Simulation summary

## TaP (I41md)
DFT (PBEsol) results
remark: without LO-TO splitting
highest zone-center phonon frequency: 409 cm-1
observed: highest zone-centre phonon 411 cm⁻¹ (single crystal, Raman at room temperature)

## ScTi3Ru4 (Im-3m, No. 229)
DFT (PBEsol) results
remark: doubtful
energy of mixing from ScRu and TiRu in the Pm-3m structure: -7.508 meV/atom

## Sc2Co (I4/mcm, No. 140)
PET-OMat-S (machine-learned potential) results
volume: 18.7 Å³/atom
observed: volume 19.04 Å³/atom (diffraction)

## zinc-blende BeS (F-43m)
DFT (PBEsol) results
mean electron effective mass: 0.36 m_e

## MgZnO2 (P-6m2, No. 187), +2% biaxial strain in the (0001) plane
DFT (PBEsol) results
energy relative to the unstrained cell: 5.938 meV/atom
mean in-plane stress, positive in tension: 4.234 GPa

## Sr2NCl (R-3m, No. 166)
vdW-DF2 results
volume: 24.4 Å³/atom
observed: volume 22.81 Å³/atom (diffraction)

## zinc-blende InP (F-43m)
PET-MAD-S 1.6 (machine-learned potential) results
mean lattice thermal conductivity at 300 K: 71.32 W/(m K)
mean lattice thermal conductivity at 300 K with a single isotope of each element: 72.01 W/(m K)
observed: thermal conductivity 68 W/(m K) (cubic, 300 K)

## GaBP2 (P-4m2, No. 115), -1.5% biaxial strain in the (001) plane, other dimensions held
B3PW91 results
theoretical smallest direct gap: 1.901 eV

## OsO2 (P42/mnm, No. 136)
DFT (PBEsol) results
remark: doubtful
formation energy: -0.97 eV/atom
observed: formation enthalpy -70.4 kcal/mol, or -1.02 eV/atom (298 K)

## periclase (MgO)
PBEsol on HSE06 bands+SOC results
electron mobility at 300 K (mean over directions): 291.6 cm²/(V s)
electron mobility at 300 K (in the strained plane, on average): 291.6 cm²/(V s)
electron mobility at 300 K (normal to the strained plane): 291.6 cm²/(V s)
observed: electron mobility 10 cm²/(V s)

## Al2AsSb (P-4m2, No. 115), +1.5% biaxial strain in the (001) plane
HSE06 hybrid DFT results
theoretical band gap: 1.28 eV

## fluorite-type PtAl2 (Fm-3m, No. 225), +0.8% biaxial strain in the (110) plane
SevenNet-l3i5 (machine-learned potential) results
energy relative to the unstrained cell: 0.459 meV/atom
mean in-plane stress, positive in tension: 0.489 GPa

## AlAg (P3m1, No. 156), on the lattice of AlCu
DFT (PBEsol) results
phonon-limited resistivity at 300 K: 5.9 μΩ cm

## W2Ge3 (I4/mmm, No. 139)
PET-OMAD-S (machine-learned potential) results
bulk modulus: 198 GPa

## Ga3AlSb4 (R3m, No. 160)
DFT (PBEsol) results
bulk modulus: 52 GPa

## TaTiNbN3 (I4mm, No. 107)
DFT (PBEsol) results
density of states within about 0.2 eV of the Fermi level: 0.428 states/eV per atom
shear modulus (Hill average): 172.6 GPa
Young's modulus (Hill average): 440.9 GPa
elastic constant C11: 551.3 GPa
elastic constant C12: 310.8 GPa
elastic constant C13: 124.8 GPa